Within Stillinger-Weber (force field), CdHgSeTe (Pmm2) is found to have a Hill shear modulus of 19.91 GPa, a Hill-averaged Young's modulus of 52.31 GPa, a ν_H of 0.314, a polycrystalline longitudinal sound velocity of 3.234 km s⁻¹, a shear sound speed (polycrystalline) of 1.686 km s⁻¹ and an elastic Debye temperature θ_D of 179.2 K. ordered InP0.6Sb0.4 (I-4m2) was studied in r2SCAN, where its Hill shear modulus equals 28.02 GPa, its Hill-averaged Young's modulus equals 72.08 GPa, its single-crystal elastic constant C11 equals 100.7 GPa, its single-crystal elastic constant C12 equals 24.66 GPa and its single-crystal elastic constant C13 equals 43.45 GPa. Within MACE-MPA-0 (machine-learned potential), TiMoCo4 (F-43m) is found to have a Hill shear modulus of 61.44 GPa, a Hill-averaged Young's modulus of 165.0 GPa, a single-crystal elastic constant C11 of 243.3 GPa, a single-crystal elastic constant C12 of 140.4 GPa and a single-crystal elastic constant C44 of 69.19 GPa. LiMn2O3 (C2/c) was studied in MACE-MPA-0 (machine-learned potential) (remark: not the ground state), where its Hill shear modulus equals 50.23 GPa, its Hill-averaged Young's modulus equals 132.1 GPa, its ν_H equals 0.315, its polycrystalline longitudinal sound velocity equals 6.537 km s⁻¹, its shear sound speed (polycrystalline) equals 3.396 km s⁻¹ and its elastic Debye temperature θ_D equals 517.2 K. Hg2Mg3S2Se3 (R3m) was studied in PET-OMat-S (machine-learned potential), where its Hill shear modulus equals 15.96 GPa, its Hill-averaged Young's modulus equals 42.95 GPa, its ν_H equals 0.346, its polycrystalline longitudinal sound velocity equals 3.761 km s⁻¹, its shear sound speed (polycrystalline) equals 1.827 km s⁻¹ and its elastic Debye temperature θ_D equals 203.9 K. AuScSSe (R3m) was studied in SevenNet-l3i5 (machine-learned potential) (remark: doubtful: it relaxed to a cell whose proportions differ from the given one's by over 8%), where its Hill shear modulus equals 6.74 GPa, its Hill-averaged Young's modulus equals 18.74 GPa, its single-crystal elastic constant C11 equals 66.11 GPa, its single-crystal elastic constant C12 equals 48.64 GPa, its single-crystal elastic constant C13 equals 8.20 GPa and its single-crystal elastic constant C33 equals 32.06 GPa. HfNF (F-43m) was studied in LDA, where its Hill shear modulus equals 98.08 GPa, its Hill-averaged Young's modulus equals 259.9 GPa, its single-crystal elastic constant C11 equals 505.5 GPa, its single-crystal elastic constant C12 equals 118.1 GPa and its single-crystal elastic constant C44 equals 59.89 GPa. Within SevenNet-l3i5+D3(BJ) (machine-learned potential), Sc2InAlO6 (P-6m2) is found to have a Hill shear modulus of 64.89 GPa, a Hill-averaged Young's modulus of 173.2 GPa, a single-crystal elastic constant C11 of 269.6 GPa, a single-crystal elastic constant C12 of 171.6 GPa, a single-crystal elastic constant C13 of 116.1 GPa and a single-crystal elastic constant C33 of 241.7 GPa. zinc-blende HgSe (F-43m) was studied in MACE-MPA-0 (machine-learned potential), where its Hill shear modulus equals 13.29 GPa, its Hill-averaged Young's modulus equals 35.90 GPa, its single-crystal elastic constant C11 equals 48.87 GPa, its single-crystal elastic constant C12 equals 35.49 GPa, its single-crystal elastic constant C44 equals 20.99 GPa and its ν_H equals 0.350. Experiment gives it a shear modulus of 14.8 GPa (isotropic average of measured elastic constants), a C11 of 61 GPa (300 K), a C12 of 43.1 GPa (at 300 K, by pulse-echo sound-velocity measurements), a C44 of 22.7 GPa (zinc blende, 292 K, ultrasound) and a Poisson's ratio of 0.361 (isotropic average of measured elastic constants). CoNiSn8 (C222) was studied in SevenNet-l3i5 (machine-learned potential), where its Hill shear modulus equals 12.55 GPa, its Hill-averaged Young's modulus equals 35.17 GPa, its ν_H equals 0.401, its polycrystalline longitudinal sound velocity equals 3.133 km s⁻¹, its shear sound speed (polycrystalline) equals 1.276 km s⁻¹ and its elastic Debye temperature θ_D equals 151.2 K. Within PET-MAD-S 1.6 (machine-learned potential), Ga2Al2SbAs3 (R3m) is found to have a Hill shear modulus of 37.54 GPa, a Hill-averaged Young's modulus of 93.85 GPa, a single-crystal elastic constant C11 of 117.9 GPa, a single-crystal elastic constant C12 of 37.67 GPa, a single-crystal elastic constant C13 of 30.68 GPa and a single-crystal elastic constant C33 of 129.2 GPa. ScYAl2O6 (R3) was studied in MACE-MPA-0 (machine-learned potential), where its Hill shear modulus equals 95.99 GPa, its Hill-averaged Young's modulus equals 239.9 GPa, its single-crystal elastic constant C11 equals 352.1 GPa, its single-crystal elastic constant C12 equals 150.1 GPa, its single-crystal elastic constant C13 equals 78.37 GPa and its single-crystal elastic constant C33 equals 202.0 GPa. Within PET-MAD-S 1.6+D3(BJ) (machine-learned potential), ordered AlSb0.25As0.75 (P-43m) is found to have a Hill shear modulus of 36.87 GPa, a Hill-averaged Young's modulus of 92.67 GPa, a single-crystal elastic constant C11 of 96.31 GPa, a single-crystal elastic constant C12 of 47.10 GPa, a single-crystal elastic constant C44 of 48.35 GPa and a ν_H of 0.257. cubic BiO2 was studied in PET-MAD-S 1.6 (machine-learned potential), where its Hill shear modulus equals 71.89 GPa, its Hill-averaged Young's modulus equals 177.4 GPa, its single-crystal elastic constant C11 equals 258.1 GPa, its single-crystal elastic constant C12 equals 37.40 GPa, its single-crystal elastic constant C44 equals 53.60 GPa and its ν_H equals 0.234. CoPt3Ge2Si2 (Pm) was studied in MACE-MPA-0 (machine-learned potential), where its Hill shear modulus equals 63.83 GPa, its Hill-averaged Young's modulus equals 170.5 GPa, its ν_H equals 0.336, its polycrystalline longitudinal sound velocity equals 4.705 km s⁻¹, its shear sound speed (polycrystalline) equals 2.341 km s⁻¹ and its elastic Debye temperature θ_D equals 316.6 K. ScN (Fm-3m) (with the lattice vectors of InN) was studied in PBEsol, where its Hill shear modulus equals 115.5 GPa, its Hill-averaged Young's modulus equals 265.6 GPa, its single-crystal elastic constant C11 equals 228.8 GPa, its single-crystal elastic constant C12 equals 75.18 GPa, its single-crystal elastic constant C44 equals 151.9 GPa and its ν_H equals 0.150. Within MACE-MPA-0 (machine-learned potential), CuScW2O8 (P2) is found to have a Hill shear modulus of 41.55 GPa, a Hill-averaged Young's modulus of 111.8 GPa, a ν_H of 0.345, a polycrystalline longitudinal sound velocity of 5.040 km s⁻¹, a shear sound speed (polycrystalline) of 2.449 km s⁻¹ and an elastic Debye temperature θ_D of 357.2 K. Within PET-OMAD-S (machine-learned potential), La3SiI5 (P-1) is found to have a Hill shear modulus of 5.19 GPa, a Hill-averaged Young's modulus of 13.55 GPa, a ν_H of 0.305, a polycrystalline longitudinal sound velocity of 1.905 km s⁻¹, a shear sound speed (polycrystalline) of 1.010 km s⁻¹ and an elastic Debye temperature θ_D of 99.00 K. Within PET-MAD-S 1.6 (machine-learned potential), Bi2O2Se (I4/mmm) is found to have a Hill shear modulus of 29.01 GPa, a Hill-averaged Young's modulus of 77.86 GPa, a single-crystal elastic constant C11 of 160.9 GPa, a single-crystal elastic constant C12 of 70.57 GPa, a single-crystal elastic constant C13 of 43.44 GPa and a single-crystal elastic constant C33 of 118.5 GPa. As measured, Bi2O2Se (I4/mmm) has a Young's modulus of 59.9 GPa. Within rigid-ion Morse (force field), SrCaZr2O6 (Imm2) is found to have a Hill shear modulus of 89.05 GPa, a Hill-averaged Young's modulus of 228.3 GPa, a ΔE (vs. P4/mmm phase) of -61.74 meV/atom, a ν_H of 0.282, a polycrystalline longitudinal sound velocity of 7.695 km s⁻¹ and a shear sound speed (polycrystalline) of 4.242 km s⁻¹. Zn4GeSiO8 (I-4) was studied in rigid-ion Morse (force field), where its Hill shear modulus equals 41.32 GPa, its Hill-averaged Young's modulus equals 112.6 GPa, its single-crystal elastic constant C11 equals 158.1 GPa, its single-crystal elastic constant C12 equals 109.5 GPa, its single-crystal elastic constant C13 equals 132.6 GPa and its single-crystal elastic constant C33 equals 196.3 GPa. Li6CdCl8 (Fm-3m) was studied in PET-MAD-S 1.6 (machine-learned potential), where its Hill shear modulus equals 19.06 GPa, its Hill-averaged Young's modulus equals 47.52 GPa, its single-crystal elastic constant C11 equals 51.78 GPa, its single-crystal elastic constant C12 equals 21.00 GPa, its single-crystal elastic constant C44 equals 21.99 GPa and its ν_H equals 0.247. CrTiZrN3 (P3m1) was studied in MACE-MPA-0 (machine-learned potential), where its Hill shear modulus equals 115.8 GPa, its Hill-averaged Young's modulus equals 299.5 GPa, its single-crystal elastic constant C11 equals 389.9 GPa, its single-crystal elastic constant C12 equals 161.3 GPa, its single-crystal elastic constant C13 equals 173.0 GPa and its single-crystal elastic constant C33 equals 383.9 GPa. TiSnSi2O8 (Pmmm) was studied in rigid-ion Morse (force field), where its Hill shear modulus equals 118.5 GPa, its Hill-averaged Young's modulus equals 308.9 GPa, its ν_H equals 0.303, its polycrystalline longitudinal sound velocity equals 9.190 km s⁻¹, its shear sound speed (polycrystalline) equals 4.883 km s⁻¹ and its elastic Debye temperature θ_D equals 760.0 K.